First-principles data

When ThTi2O6 (space group C2/c) is calculated with HSE06, the calculated smallest direct gap is 5.12 eV, the calculated band gap with SOC is 4.93 eV, the calculated density is 6.48 g/cm³ and the E<sub>compound</sub> − E<sub>competing</sub> phases is 10 meV/atom. As measured, ThTi2O6 (C2/c) has a density of 6.462 g/cm³ (α, single crystal, from lattice constants, X-ray).
We ran HSE06 on monoclinic BaSnS<sub>2</sub> (space group P2<sub>1</sub>/c) and found that its calculated smallest direct gap is 2.46 eV and its calculated band gap with SOC is 2.29 eV. In the lab, it shows a band gap of 2.4 eV (monoclinic).
We ran HSE06 on Tl2Te3 (space group C2/c) and found that its calculated smallest direct gap is 1.20 eV, its calculated band gap with SOC is 0.86 eV, its calculated density is 7.59 g/cm³ and its E<sub>compound</sub> − E<sub>competing</sub> phases is -16 meV/atom. Measurements on it find a band gap of 0.7 eV and a band gap of 0.68 eV. Measurements on Tl2Te3 (monoclinic, Cc) find a density of 7.988 g/cm³ (X-ray density, X-ray diffraction).
We ran r²SCAN on monoclinic MgHg<sub>2</sub>Te<sub>3</sub> (space group Cc) and found that its calculated smallest direct gap is 0.64 eV.
We ran HSE06 on orthorhombic SrSnO<sub>2</sub> (space group Pmmn) and found that its calculated smallest direct gap is 1.89 eV and its calculated band gap with SOC is 1.79 eV.
When beta-Y2Si2O7 (space group C2/m) is calculated with HSE06, the calculated smallest direct gap is 6.59 eV.
We ran HSE06 on Zn4TeSe2S (space group I-42m) and found that its calculated smallest direct gap is 2.33 eV, its calculated band gap with SOC is 2.19 eV, its calculated density is 5.09 g/cm³ and its E<sub>compound</sub> − E<sub>competing</sub> phases is 22 meV/atom.
When orthorhombic Na<sub>2</sub>SnS<sub>3</sub> (space group Cmc2<sub>1</sub>) is calculated with HSE06, the calculated smallest direct gap is 3.04 eV.
When tetragonal Sr<sub>5</sub>Bi<sub>2</sub>O<sub>2</sub> (space group P4/mmm) is calculated with HSE06, the calculated smallest direct gap is 1.19 eV, the calculated band gap with SOC is 0.63 eV, the calculated density is 5.67 g/cm³ and the E<sub>compound</sub> − E<sub>competing</sub> phases is 53 meV/atom.
We ran r2SCANh on SrNb6O16 (space group Amm2) and found that its calculated smallest direct gap is 3.68 eV, its calculated band gap with SOC is 3.02 eV, its calculated density is 5.08 g/cm³ and its E<sub>compound</sub> − E<sub>competing</sub> phases is 19 meV/atom.
When Sr3AlO4F (space group I4/mcm) is calculated with HSE06, the calculated smallest direct gap is 6.42 eV.
We ran HSE06 on La<sub>3</sub>Sc<sub>2</sub>Ga<sub>3</sub>O<sub>12</sub> garnet and found that its calculated smallest direct gap is 5.02 eV and its calculated band gap with SOC is 4.99 eV.